Computed values

Ti2AlC MAX phase
functional: LDA
remark: doubtful: it includes the strain energy of another functional's geometry
E_form: -0.77 eV/atom

GaInPSb (Pmm2), -2% biaxial strain in the (001) plane
functional: GGA-PBE
remark: without LO-TO splitting
highest-frequency Γ mode without LO–TO splitting: 298 1/cm

PdSn (Pnma), -0.5% (010) biaxial strain
functional: GGA-PBEsol
lattice parameter a: 6.095 Å
b lattice parameter: 3.966 Å
unit cell dimension c: 6.258 Å
density: 9.885 g/cc
average nearest-neighbour interatomic distance: 2.658 Å
shortest Sn–X distance (X in the first shell): 2.658 Å
measured: PdSn (Pnma): a = 6.13, b = 3.87, c = 6.32 Å (diffraction, on the paper's own axes)

Pb3HfNb2O9 (Cmmm), -3% biaxial strain in the (001) plane
functional: MACE-MPA-0 (machine-learned potential)
volume per atom: 13.6 Å³/atom

Cs2HgBiF6 (Fm-3m)
functional: GGA-PBEsol
calculated electronic band gap: 0.00 eV

Sn4GeSi7 (Pm), -1% (001) biaxial strain
functional: GFN1-xTB (tight binding)
volume per atom: 24.8 Å³/atom

ordered MoSe1.5Te0.5 (P3m1), +1% [11-20] uniaxial strain
functional: PBE+D3(BJ)
directionally averaged hole effective mass (harmonic mean): 1.105 m_e
strain energy per atom: 0.955 meV/atom
uniaxial stress (tension positive): 1.552 GPa

GaAl5As6 (P3m1)
functional: GGA-PBE
lowest zone-centre optic mode frequency (negative when imaginary): 42.95 1/cm

Cs2Tl2Br3Cl3 (Fmm2)
functional: revTPSS
calculated direct band gap: 1.381 eV

BaSrTi2O6 (Pm)
functional: CHGNet 0.3.0 (machine-learned potential)
volume per atom: 13.0 Å³/atom

TaNiAl2 (I4/mmm), at 4.5 GPa
functional: PET-OMAD-S (machine-learned potential)
remark: doubtful: it relaxed to a cell whose proportions differ from the given one's by over 8%
volume per atom: 14.2 Å³/atom

CaZrO3 (I4/mcm)
functional: GGA-PBE
density: 4.426 g/cc
average nearest-neighbour interatomic distance: 2.171 Å
lattice parameter a: 5.701 Å
unit cell dimension c: 8.280 Å
shortest Zr nearest-neighbor distance: 2.070 Å
measured: CaZrO3 (perovskite type, Pnma): density = 4.621 g/cm³ (X-ray cell volume)

laurionite (HPbOCl), +2.25% [001]/[010] shear strain
functional: rev-vdW-DF2
average nearest-neighbour interatomic distance: 1.739 Å
shortest Cl–X distance (X in the first shell): 2.569 Å
d_max from Cl to its first coordination shell: 2.688 Å

Ag2Se (Pn-3m)
functional: PBE0@PBE
calculated electronic band gap: 3.33 eV
measured: Ag2Se (β): band gap = 0.07 eV

Fe4Co (R-3m)
functional: EAM (force field)
volume per atom: 11.6 Å³/atom

TiTa (Cmmm), +3% (001) biaxial strain, out-of-plane dimension fixed
functional: rSCAN
density of states N(E) averaged over approximately EF ± 0.2 eV: 1.840 states/eV per atom
mean magnitude of the group velocity on the Fermi surface: 3.376 10⁵ m/s
strain energy per atom: 33.03 meV/atom
mean in-plane stress σ∥ (positive = tensile): 9.414 GPa